{"compound": "Ba2CuP2O8", "system": "(001)-oriented film, thickness ~13 Å, Se replacing the outermost O atoms", "method": "r²SCAN", "net moment [μB/atom]": 0.1}
{"compound": "TiTeSe4O12", "space_group": "P-1", "method": "GGA-PBEsol", "median energy of the optical transitions [eV]": 5.671}
{"compound": "Cu5Al2Si", "space_group": "I4/mmm, #139", "system": "(100) face, 5.6 Å thick film", "method": "GGA-PBEsol", "work function [eV]": 4.6}
{"compound": "ordered Cd0.75Zn0.25Se0.5Te0.5", "space_group": "R3m, #160", "method": "r²SCAN", "calculated widest gap near the Fermi level [eV]": 0.695, "calculated gap between filled and empty levels [eV]": 0.695}
{"compound": "LaRh2B2N", "space_group": "I4/mmm, #139", "system": "point defect Vac_{La}×, supercell size: 30 atoms, reference: pure elements", "method": "r2SCAN+SOC", "remark": "doubtful: it includes the strain energy of another functional's geometry", "defect formation energy [eV]": 4.6}
{"compound": "HfCrRuAl", "space_group": "F-43m, #216", "system": "(110) face, 11.0 Å thick film", "method": "HSE06", "calculated band gap [eV]": 0.0}
{"compound": "MgHf2C", "space_group": "R3m", "system": "B substituting for C, 1 in 7", "method": "LDA", "remark": "doubtful: it includes the strain energy of another functional's geometry", "substitution energy [eV]": 1.2}
{"compound": "FePt4Zn", "space_group": "P4/mmm, #123", "system": "(110) face, 5.8 Å thick film", "method": "HSE06", "work function [eV]": 5.1}
{"compound": "HCrO2", "space_group": "Cc, #9", "system": "point defect Vac_{Cr}×, supercell of 32 atoms", "method": "MS-PBEl", "remark": "doubtful: the moment doesn't fit the electron count, so bands are partly filled on this k-mesh", "net spin moment of the cell [μB]": 1.84, "largest spin moment on one atom [μB]": 2.692}
{"compound": "ordered H3In0.5Ga0.5NF3", "space_group": "Cm, #8", "method": "SevenNet-l3i5 (machine-learned potential)", "energy of formation [eV/atom]": -1.6}
{"compound": "HgSe", "space_group": "Pmn21, #31", "system": "(100) face, 3.9 Å thick film", "method": "PET-OMAD-S (machine-learned potential)", "surface energy [J/m2]": 0.1}
{"compound": "AgCl", "space_group": "R3m, #160", "system": "(11-20) face, 8.4 Å thick film", "method": "HSE06", "calculated smallest direct gap [eV]": 3.070, "observed": "bulk AgCl (Fm-3m): smallest direct gap 5.1 eV (roughly, at an unstated temperature, from the absorption edge)"}
{"compound": "CdGeP2 chalcopyrite", "system": "point defect Ta_{Ge}, 1 out of 8", "method": "r²SCAN", "net spin moment of the cell [μB]": 1, "largest spin moment on one atom [μB]": 0.446}
{"compound": "IrCoNi2Al4", "space_group": "R-3m, #166", "system": "point defect Ni_{Ir}×, supercell of 32 atoms", "method": "r²SCAN", "density of states within about 0.4 eV of the Fermi level [states/eV per atom]": 0.356, "spin polarisation near the Fermi level [%]": -14.32, "net spin moment of the cell [μB]": 6.959, "largest spin moment on one atom [μB]": 1.287}
{"compound": "SrGa2O4", "space_group": "Fd-3m, #227", "method": "r2SCAN+D3(BJ)-ATM", "mean electron mass [m_e]": 0.30}
{"compound": "PtAgBi2", "space_group": "P-3m1, #164", "system": "(10-10) face, 11.5 Å thick film", "method": "GGA-PBEsol", "surface energy [J/m2]": 0.7}
{"compound": "ordered CoSe1.75S0.25", "space_group": "R3, #146", "method": "GGA-PBEsol", "density of states within about 0.4 eV of the Fermi level [states/eV per atom]": 0.715, "energy of mixing from CoS2 and CoSe2 in the Pa-3 structure [meV/atom]": 10.36}
{"compound": "MnPdO4", "space_group": "C2/m, #12", "system": "atomically thin sheet, number of layers: 2", "method": "r²SCAN", "remark": "not the ground state; doubtful", "mean electron mass [m_e]": 1.60}
{"compound": "IrCoCu2Al6", "space_group": "P3m1, #156", "system": "point defect Ni_{Cu} (next to 8 Al and 3 Co), with 12.5% nickel", "method": "r²SCAN", "density of states within about 0.4 eV of the Fermi level [states/eV per atom]": 0.290}
{"compound": "Ir4Co", "space_group": "R-3m, #166", "system": "(0001) face, 10.8 Å thick film", "method": "r²SCAN", "work function [eV]": 5.5}
{"compound": "wolframite-type NiMoO4", "space_group": "P2/c, #13", "method": "TASK", "largest spin moment on one atom [μB]": 1.667, "observed": "NiMoO4 (C2/m): ordered moment 1.62 μB (for Ni, 1.5 K, neutron powder diffraction)"}
{"compound": "NbMo7", "space_group": "P4/mmm", "method": "HSE06", "density of states within about 0.4 eV of the Fermi level [states/eV per atom]": 0.396}
{"compound": "La2NiAl4Ge2", "space_group": "I4/mmm, #139", "system": "(101) face, 8.3 Å thick film", "method": "PET-OMat-S (machine-learned potential)", "surface energy [J/m2]": 1.0}
{"compound": "BaSnS3", "space_group": "Pnma", "system": "(010) surface, 5.9 Å film", "method": "GGA-PBEsol", "surface energy [J/m2]": 0.5}
{"compound": "ZnSnPSb", "space_group": "I212121, #24", "system": "point defect C_{P}, 1 out of 8", "method": "r²SCAN", "substitution energy [eV]": 3.0}
{"compound": "BaAg2Al2", "space_group": "I4/mmm", "system": "(100) surface, 4.4 Å film", "method": "mBEEF", "density of states within about 0.2 eV of the Fermi level [states/eV per atom]": 0.607}
{"compound": "ZrTi2MoN2", "space_group": "P2/m", "system": "neutral H interstitial, 24-atom cell", "method": "r2SCAN+SOC", "density of states within about 0.4 eV of the Fermi level [states/eV per atom]": 0.431}
{"compound": "Ca2Pd3AgAs4", "space_group": "P-4m2, #115", "system": "point defect Ag_{i}×, supercell of 40 atoms", "method": "r²SCAN", "density of states within about 0.4 eV of the Fermi level [states/eV per atom]": 0.335}
{"compound": "RhAgTe4", "space_group": "P2/m, #10", "system": "(100) face, 10.2 Å thick film", "method": "SevenNet-0 (machine-learned potential)", "surface energy [J/m2]": 0.1}
{"compound": "Ti2Co7", "space_group": "Fmmm, #69", "method": "SevenNet-l3i5 (machine-learned potential)", "energy of formation [eV/atom]": -0.2}
{"compound": "Cu8P", "space_group": "I4/mmm, #139", "system": "(100) face, 7.6 Å thick film", "method": "r²SCAN", "work function [eV]": 4.5}
{"compound": "MoTlOCl4", "space_group": "C2, #5", "method": "PBEsol+SOC", "largest spin moment on one atom [μB]": 0.767, "largest orbital moment on one atom, in size [μB]": 0.033}